First-principles data

Q: What does r2SCAN+rVV10 give for Bi1 Cu1 Te2 (space group No. 156)?
A: The min. optical phonon freq. is 41 1/cm and the frequency of the highest optical mode at the Γ point (LO–TO splitting included) is 164 1/cm.

Task: estimate the r2SCAN+rVV10 result for the (10-12) surface of Sc3N2S (space group P-3m1).
Answer: γ<sub>surf</sub> 1.2 J m-2

Q: What does r2SCAN+rVV10 give for rock-salt MgSe (space group Fm-3m)?
A: The compression modulus is 68 GPa.
In experiments on MgSe (Fm-3m), the bulk modulus is 62.8 GPa (powder, energy-dispersive X-ray diffraction under pressure).

Task: estimate the DFT (r2SCAN) result for MAB phase Mn<sub>2</sub>AlB<sub>2</sub>.
Answer: compression modulus 138 GPa

Task: estimate the r2SCAN+U result for tetragonal SrWO<sub>4</sub> (temperature: 900, carriers: electrons, doping: 19).
Answer: n-type power factor anisotropy at 900 K (AMSET, best-axis peak over worst-axis value at the same doping) 3.0, zT_max (n-type, 900 K, assumed κ<sub>lat</sub>) 0.10, electron deformation potential 0.9 eV, ε<sub>∞</sub> used in AMSET 3.3 and zero-frequency dielectric constant ε(0) given to AMSET 8.7

Q: What does Meep, on r2SCAN give for Pb5Zr2Ti3O15 (space group Pmm2) (gap: own, wavelength: 633, pitch: 285, height: 316)?
A: The metalens zone efficiency at 633 nm is 63 %.

Q: What does B3LYP give for Al1 Na1 Te2 (space group No. 140)?
A: The calculated energy gap is 2.5 eV.

Task: estimate the DFT (r2SCAN) result for Ba2 Bi1 O6 Pb1 (space group No. 12).
Answer: rms electron velocity at the Fermi level 8.95 10⁵ m/s, ω<sub>p</sub> (E ∥ a) 3.38 eV, intraband plasma frequency for b-axis polarisation 3.53 eV and plasma frequency ω<sub>p</sub> along c 3.37 eV

Task: estimate the first-order quasi-harmonic phonons in HSE06 (with r2SCAN's k-mesh correction) result for Ag1 In2 P1 Se2 (space group No. 119).
Answer: mean atomic volume at 300 K from the HSE06 hybrid functional with lattice vibrations included 27.55 Å3/atom and HSE06 share of the thermal expansion from γ > 0 modes offset by γ < 0 modes at 300 K 35 %

Q: What does PBEsol with the coupling to phonons give for ZrAs (space group Fm-3m)?
A: The Sommerfeld constant γ is 4.20 mJ/(mol K²).

Q: What does DFT (r2SCAN) give for the (301) surface of MnZn8 (space group I4/mmm)?
A: The γ<sub>surf</sub> is 0.7 J m-2.

Task: estimate the Eliashberg theory (on r2SCAN's linear response, with PBEsol's spin-orbit correction) result for B1 Ru6 Ta2 (space group No. 225).
Answer: γ (r2SCAN, with SOC correction if any) 18.45 mJ/(mol K²), anisotropic Eliashberg Tc with the r2SCAN functional (incl. SOC correction, if any) 1.0 K, r2SCAN electron-phonon coupling constant λ including any spin-orbit correction 0.41, superconducting critical temperature T<sub>c</sub> (isotropic Migdal–Eliashberg, r2SCAN, with any spin–orbit coupling correction) 0.5 K, clean-limit λ<sub>L</sub> (r2SCAN, SOC-corrected where applicable) 50 nm and r2SCAN superconducting coherence length in the clean limit, including any spin-orbit correction 820 nm

Q: What does Boltzmann equation in the hybrid HSE06 give for O4 Y2 (space group No. 12) (temperature: 300)?
A: The average lattice thermal conductivity at 300 K from the Boltzmann transport equation (HSE06) is 16.93 W/(m K), the lowest directional lattice thermal conductivity at 300 K from the Boltzmann transport equation with HSE06 is 15.11 W/(m K), the max/min LTC anisotropy at 300 K (DFT-HSE06 + BTE) is 1.18, the mean relative phonon linewidth at 300 K (BTE, HSE06) is 1.23 % and the relative coherence contribution to the lattice thermal conductivity at 300 K (BTE, HSE06) is 1.16 %.

Task: estimate the Boltzmann equation in r2SCAN+rVV10 result for Sb2 Se2 Te1 (space group No. 12).
Answer: fraction of the phonon thermal conductivity carried by interband tunneling at 300 K (r2SCAN BTE) 15.68 %, κ<sub>L</sub>,max/κ<sub>L</sub>,min at 300 K (r2SCAN, BTE) 3.00, κ<sub>lat</sub> along the lowest-conductivity axis (T = 300 K, BTE, r²SCAN) 0.49 W/(m K), average frequency-normalised phonon linewidth at 300 K (Boltzmann transport, r2SCAN) 4.75 % and Tr(κ<sub>L</sub>)/3 at 300 K from DFT (r2SCAN) and the Boltzmann transport equation 0.94 W/(m K)

Task: estimate the DFT (r2SCAN) result for a (100)-oriented Au4 Cs12 Rb3 surface (space group No. 229) (remark: perhaps lowered by a distortion).
Answer: γ<sub>surf</sub> 0.1 J m-2

Q: What does r2SCAN+rVV10 give for Br4 Cl3 Nb3 S1 (space group No. 156)?
A: The net magnetization is 0.0 μB per atom.

Q: What does DFT (r2SCAN) give for Pr3 Sb5 Zr1 (space group No. 193)?
A: The V/N is 28 Å3/atom.

Task: estimate the DFT (r2SCAN) result for a (0001)-oriented Mg5 Pd2 surface (space group No. 194).
Answer: E<sub>vac</sub> − E<sub>F</sub> 3.4 eV

Task: estimate the DFT (r2SCAN) result for Sc1 Te4 Y2 (space group No. 12).
Answer: ρ<sub>calc</sub> 5.51 g/cm³, formation energy ΔE<sub>cp</sub> relative to the most competing phases 17 meV atom⁻¹ and total density of states (TDOS) at E<sub>F</sub> 0.35 per eV per atom

Task: estimate the Boltzmann equation in the hybrid HSE06 result for YScO3 (space group Pnma).
Answer: relative coherence contribution to the lattice thermal conductivity at 300 K (BTE, HSE06) 19.00 %, max/min LTC anisotropy at 300 K (DFT-HSE06 + BTE) 1.17, lowest directional lattice thermal conductivity at 300 K from the Boltzmann transport equation with HSE06 3.04 W/(m K), mean relative phonon linewidth at 300 K (BTE, HSE06) 3.80 % and average lattice thermal conductivity at 300 K (HSE06) 3.26 W/(m K)
Experiment gives YScO3 (cubic sesquioxide, Ia-3) a thermal conductivity of 4.1 W/(m K) (single crystal, undoped).

Q: What does r2SCAN+rVV10 give for Y2Ni12P7 (space group P-6)?
A: The energy width of the hyperbolic regime is 0.00 eV, the chroma is 6, the CIE 1976 lightness (L*) is 73, the CIELAB a* is 1, the b* component in CIE L*a*b* color space is 6 and the minimum plasma energy over polarizations is 1.23 eV.

Q: What does DFT (r2SCAN) give for Ag1 Al1 Se4 Zn2 (space group No. 121)?
A: The ρ<sub>calc</sub> is 5.10 g/cm³, the formation energy ΔE<sub>cp</sub> relative to the most competing phases is 10 meV atom⁻¹ and the atomisation energy per atom is 3.22 eV per atom.

Task: estimate the DFT (r2SCAN) result for hexagonal Ti<sub>5</sub>Si<sub>3</sub>.
Answer: calculated energy gap 0.0 eV
As measured, it has a band gap of 0 eV (metallic, no gap).

Q: What does r2SCAN+U give for the (010) surface of CuV2O6 (space group P-1)?
A: The γ<sub>surf</sub> is 0.6 J m-2.